{"formula": "Zn₂SnSeTe₂", "sg": "P3̄m1", "xc": "DFT-r2SCAN", "density of states N(E) averaged over approximately EF ± 0.2 eV [states/eV per atom]": 0.167}
{"formula": "La2ScYO6", "sg": "P21/c", "xc": "DFT-r2SCAN", "volume per atom [A^3/atom]": 14.3}
{"formula": "InScN₂", "sg": "Cm", "case": "-3.6% uniaxial strain along [100], other dimensions held", "xc": "DFT-PBEsol", "remark": "doubtful", "strain energy [meV atom⁻¹]": 18.19}
{"formula": "Pd₂SeTe", "case": "2D form, on the lattice of Mn2SeTe", "xc": "DFT-PBE", "density of states N(E) averaged over approximately EF ± 0.2 eV [states/eV per atom]": 0.880}
{"formula": "VWO₄", "sg": "Immm", "xc": "DFT-PBEsol", "volume per atom [A^3/atom]": 10.4}
{"formula": "Hg2PbP2", "sg": "P-4m2", "case": "at 6 GPa", "xc": "PET-MAD-S 1.6 (machine-learned potential)", "volume per atom [A^3/atom]": 21.9}
{"formula": "ZnCdTe₂", "sg": "P3m1", "xc": "DFT-PBE", "min. optical phonon freq. at Γ (imag. as negative) [1/cm]": 31.34}
{"formula": "Sn₄CuAg₁₁", "sg": "Fmm2", "xc": "DFT-PBEsol", "density of states N(E) averaged over approximately EF ± 0.4 eV [states/eV per atom]": 0.250}
{"formula": "SnTiCa₂O₆", "sg": "Pmm2", "xc": "optB86b-vdW", "heat of formation [eV per atom]": -2.84}
{"formula": "rock-salt SnS", "xc": "AM05", "volume per atom [A^3/atom]": 23.7, "lab value": "volume = 24.39 Å³/atom (diffraction)"}
{"formula": "Sn₂NiCu₃Ag₂", "sg": "Pm", "case": "-1.5% biaxial strain in the (100) plane", "xc": "WC", "density of states N(E) averaged over approximately EF ± 0.2 eV [states/eV per atom]": 0.369}
{"formula": "MoWNb₂", "sg": "Pmm2", "case": "-1% biaxial strain in the (001) plane", "xc": "DFT-PBEsol", "density of states N(E) averaged over approximately EF ± 0.2 eV [states/eV per atom]": 0.591}
{"formula": "LiCdF3", "sg": "Pm-3m", "xc": "LDA (VWN)", "calculated band gap Eg [eV]": 2.36}
{"formula": "InGa6AlN8", "sg": "Pm", "case": "+1% biaxial strain in the (010) plane", "xc": "HSE06@PBE", "calculated Eg (direct) [eV]": 2.553}
{"formula": "AuAgCd2", "sg": "Fm-3m", "case": "on the lattice of AuAgZn2", "xc": "MACE-MPA-0 (machine-learned potential)", "K0 [GPa]": 223}
{"formula": "Ge₂STe", "sg": "P4/mmm", "case": "at 1.5 GPa", "xc": "rVV10", "volume per atom [A^3/atom]": 24.5}
{"formula": "Hg2Zn2S3Te", "sg": "P3m1", "xc": "PET-OMat-S (machine-learned potential)", "elastic constant C44 [GPa]": 14.77, "Poisson's ratio (Voigt–Reuss–Hill average)": 0.355, "aggregate compressional wave velocity VP [km/s]": 3.365, "vt (polycrystal) [km/s]": 1.595, "Debye temperature from elastic constants [K]": 181.4}
{"formula": "SnGeSi₂O₈", "sg": "P1", "case": "-3% biaxial strain in the (001) plane", "xc": "PET-OMat-S (machine-learned potential)", "strain energy [meV atom⁻¹]": 5.715, "average in-plane normal stress (+ tensile, − compressive) [GPa]": -1.800}
{"formula": "pyrite-type PdSe₂", "case": "-3% uniaxial strain along [111]", "xc": "PW91", "density of states N(E) averaged over approximately EF ± 0.4 eV [states/eV per atom]": 0.564}
{"formula": "Al₅Ru₃Mo₃", "sg": "Cm", "xc": "DFT (LDA)", "volume per atom [A^3/atom]": 14.2}
{"formula": "Li2CdMn3O8", "sg": "R-3m", "case": "+3% biaxial strain in the (11-20) plane, other dimensions held", "xc": "DFT-PBE", "remark": "doubtful", "strain energy [meV atom⁻¹]": 12.67}
{"formula": "BaFe2PAs", "sg": "I4mm", "case": "+1.5% biaxial strain in the (110) plane", "xc": "DFT-PBEsol", "volume per atom [A^3/atom]": 18.4}
{"formula": "ZrCdAu₆Se₆", "sg": "R3", "xc": "DFT-PBE", "min. optical phonon freq. at Γ (imag. as negative) [1/cm]": 20.69}
{"formula": "TaCrC2", "sg": "P-6m2", "xc": "MACE-MPA-0 (machine-learned potential)", "min. optical phonon freq. at Γ (imag. as negative) [1/cm]": 149.8}
{"formula": "cubic Laves phase Ni₂La", "xc": "DFT-r2SCAN", "volume per atom [A^3/atom]": 16.3, "lab value": "volume = 16.56 Å³/atom (diffraction)"}
{"formula": "RuSrO₃", "sg": "C2/m", "case": "+1% biaxial strain in the (100) plane", "xc": "DFT-PBE", "lattice parameter a [Å]": 9.688, "b-axis length [Å]": 5.668, "unit-cell parameter c [Å]": 7.986, "mass per unit volume [g/cm3]": 5.959, "mean distance to the closest neighbouring atom [Å]": 2.145, "shortest bond length from Ru to its first coordination sphere [Å]": 1.951, "lab value": "unstrained RuSrO3 (orthorhombic, Pnma): density = 6.484 g/cm³"}
{"formula": "Pb2CrSe2Te", "sg": "P3m1", "xc": "DFT-r2SCAN", "calculated band gap Eg [eV]": 0.00}
{"formula": "Fe2Co3", "sg": "I4/mmm", "xc": "WC", "remark": "doubtful", "spin polarization around the Fermi energy [%]": -50.56}
{"formula": "TaYO₄", "sg": "P4̄m2", "xc": "SevenNet-l3i5+D3(BJ) (machine-learned potential)", "volume per atom [A^3/atom]": 11.3, "lab value": "TaYO4 (P2/c): volume = 12.21 Å³/atom (diffraction)"}
{"formula": "CoKSe₂", "sg": "C2/c", "xc": "DFT-PBE", "remark": "not the ground state", "magnetization M [μB/atom]": 0.12}
{"formula": "Cs2BaPbBr6", "sg": "P4/mmm", "case": "on the lattice of Cs2BaPbI6", "xc": "DFT-PBE", "mean distance to the closest neighbouring atom [Å]": 3.426, "avg. NN distance at the Br site (2 neighbors) [Å]": 3.296}
{"formula": "ReMoS₃Se", "sg": "Pmm2", "case": "+1.6% uniaxial strain along [010], other dimensions held", "xc": "rev-vdW-DF2", "density of states N(E) averaged over approximately EF ± 0.4 eV [states/eV per atom]": 0.439, "strain energy [meV atom⁻¹]": 0.576, "uniaxial stress σ (positive in tension) [GPa]": 0.787}